Calculated properties

Formula  Space group  System  Method  Result  lab value
tetragonal Al₂LuScO₆  I4̄2m  -  r2SCAN meta-GGA  m_h* (harmonic average over directions) 1.180 mₑ  -
trigonal Ga₂BAs₃  P3m1  -  r2SCAN meta-GGA  computed electronic band gap 0.33 eV  -
Hf3V2  P3m1  on the lattice of Hf3Ta2  DFT (PBEsol)  ⟨d_NN⟩ 2.915 angstrom; V-site bond length averaged over the 12 nearest neighbours 2.965 angstrom  -
SiGa  Fm-3m  -  DFT (PBE)  DOS within ~0.2 eV of E_F 0.442 states/eV per atom; average v_F 13.26 10⁵ m/s; total-energy difference E − E_I4̄m2 45.27 meV per atom  -
FeCoPtNi  Pmmm  +5.4% shear strain between [001] and [010]  DFT (PBEsol)  total magnetic moment per atom 1.38 μ_B/atom  unstrained FeCoPtNi (alloy, Fm-3m): saturation moment per atom 1.452 μB (50 K, isothermal magnetization)
cubic TlLi₃Te₃  Pm3̄m  +0.5% isotropic strain within the (111) plane  DFT (PBEsol)  DOS within ~0.2 eV of E_F 0.444 states/eV per atom  -
tetragonal TaSiC₂  P4̄m2  -  DFT (PBE)  density 7.711 g/cc; ⟨d_NN⟩ 1.980 angstrom; lattice parameter a 3.235 angstrom; length of lattice vector c 4.795 angstrom; Ta-site bond length averaged over the 4 nearest neighbours 2.087 angstrom  -
monoclinic ordered Sc₀.₂₅Ga₀.₂₅Al₀.₅N  Pm  -  DFT (PBEsol)  lowest optical-branch frequency at the BZ center (negative for an imaginary mode) 147.8 cm-1; mean electronic dielectric constant ε_∞ 5.551; direction-averaged n(0) 2.356  -